DFT results

crystal  space group  case  functional  remark  result  experiment
Ta3Ru3Ge2Si  P-6  -  r2SCAN  -  DOS at E_F 0.666 states/eV per atom  -
Ta3Mn2Co5B5  Pmmn  -  PBE  -  volume per atom 10.2 Å^3/atom  -
ordered MoS0.25Se1.75  Pm  uniaxially strained by +2% along [100], zero transverse strain  r2SCAN+D3(BJ)  -  average electron effective mass 0.72 m_e  -
nickel metavanadate  -  isolated sheet, +1% in-plane biaxial strain  PBEsol+U  -  E_vac − E_VBM 6.73 eV  -
Co10NiCu  P3m1  -  PBE  -  electronic density of states near the Fermi level (within about 0.4 eV) 0.955 states/eV per atom; DOS spin polarization near E_F -61.58 %; largest local spin magnetic moment μ_spin 1.699 μB  -
GeSi5  P3m1  -  PET-OMat-S (machine-learned potential)  -  bulk modulus B_0 82 GPa  -
Sn3HfO8  R-3  -  MACE-MPA-0 (machine-learned potential)  -  frequency of the lowest Γ-point optical mode (negative values denote imaginary frequencies) -113.5 cm⁻¹  -
ScB3N4  Imm2  at 3 GPa  r2SCAN+SOC  -  electronic density of states near the Fermi level (within about 0.2 eV) 0.075 states/eV per atom  -
half-Heusler TaFeSb  F-43m  uniaxial strain ε = +1.5% along [110]  LDA  doubtful  average electron effective mass 0.34 m_e  -
GaAl6BP8  P-42m  -  PET-OMAD-S (machine-learned potential)  -  frequency of the lowest Γ-point optical mode (negative values denote imaginary frequencies) 96.53 cm⁻¹  -
Zr2TiTaSi4  Pmm2  -  LDA  -  electronic density of states near the Fermi level (within about 0.2 eV) 0.448 states/eV per atom  -
BaSrSi4  I-4m2  +0.75% biaxial strain in the (001) plane  PET-OMAD-S (machine-learned potential)  -  ΔE vs. the undeformed cell 0.788 meV/atom; mean in-plane stress (negative in compression) 0.693 GPa  -
Ba2LiScO4  P4/mmm  -0.5% (001) biaxial strain  RPBE  -  average electron effective mass 0.54 m_e  -
Ta2Nb4AsP5  Imm2  +1.5% biaxial strain in (001), no Poisson relaxation  PET-OMAD-S (machine-learned potential)  -  ΔE vs. the undeformed cell 9.916 meV/atom; mean in-plane stress (negative in compression) 6.428 GPa  -
GeSc4Te7  P-3m1  -  rVV10  -  frequency of the lowest Γ-point optical mode (negative values denote imaginary frequencies) 16.20 cm⁻¹  -
CoNi3Si8  Pm-3m  -  SevenNet-0 (machine-learned potential)  -  volume per atom 13.2 Å^3/atom  -
HfZr3C3N  R3m  -  PET-OMAD-S (machine-learned potential)  -  ΔE_f -1.25 eV/atom  -
ordered Zr0.25Ti0.75Se2  C222  -  SCAN  -  electronic density of states near the Fermi level (within about 0.4 eV) 0.279 states/eV per atom  -
CuSn4  Ccce  -2% (001) biaxial strain  RPBE  -  theoretical band gap 0.00 eV  -
ScCu2InO4  C2/m  -  WC  -  average electron effective mass 0.51 m_e  -
InPO3  R3m  uniaxial strain ε = +0.75% along [11-20]  HSE06@PBE  -  theoretical band gap 1.92 eV  -
SrCaTi2O6  P4/mmm  -  PBE  doubtful  harmonic average of the effective mass of holes over crystal directions 1.135 m_e  -
Cd2Zr2P3Cl3  C2/m  -  PBE+D3(BJ)  -  unit-cell parameter a 17.80 angstrom; b lattice parameter 3.749 angstrom; cell parameter along the c axis 6.763 angstrom; crystal density 4.485 g cm⁻³; mean nearest-neighbour distance 2.576 angstrom; conventional unit cell angle β 95.78 °  -
CdZnSSe  Pmm2  uniaxial strain ε = -1.6% along [001]  PBEsol+SOC  -  theoretical lowest direct bandgap 0.739 eV  Cd0.5Zn0.5S0.5Se0.5 (wurtzite, P63mc): band gap 2.45 eV (film, 300 K, optical transmission)
ordered TiSi0.875Ge0.125  Fmmm  -  PW91  doubtful: it includes the strain energy of another functional's geometry  ΔE_f -0.49 eV/atom  -
BiSc3Se3Te3  -  isolated sheet  r2SCAN  -  harmonic average of the effective mass of holes over crystal directions 0.414 m_e  -
ordered Ge0.125Si0.875  R3m  -  GFN1-xTB (tight binding)  -  harmonic average of the effective mass of holes over crystal directions 0.284 m_e  -
NbAl5  P6322  -  WC  doubtful  electronic density of states near the Fermi level (within about 0.4 eV) 0.499 states/eV per atom  -
Cd3MgZn2O6  P31m  -  PBE0@PBE  -  theoretical band gap 2.47 eV  -
La4PdNiO8  C2/m  at 1.5 GPa  HSE06  not the ground state  net magnetization 0.14 μB/atom  -
SnGeSi8  R3m  +1.5% biaxial strain in the (0001) plane, other dimensions held  PBE  -  mean nearest-neighbour distance 2.409 angstrom; minimum distance from Sn to its nearest neighbors 2.536 angstrom; d_max from Sn to its first coordination shell 2.631 angstrom  -
MnCu3  Cmmm  uniaxial strain ε = +1.5% along [010]  SevenNet-0 (machine-learned potential)  not the ground state  ΔE vs. the undeformed cell 0.194 meV/atom; uniaxial stress (tension positive) 0.382 GPa  -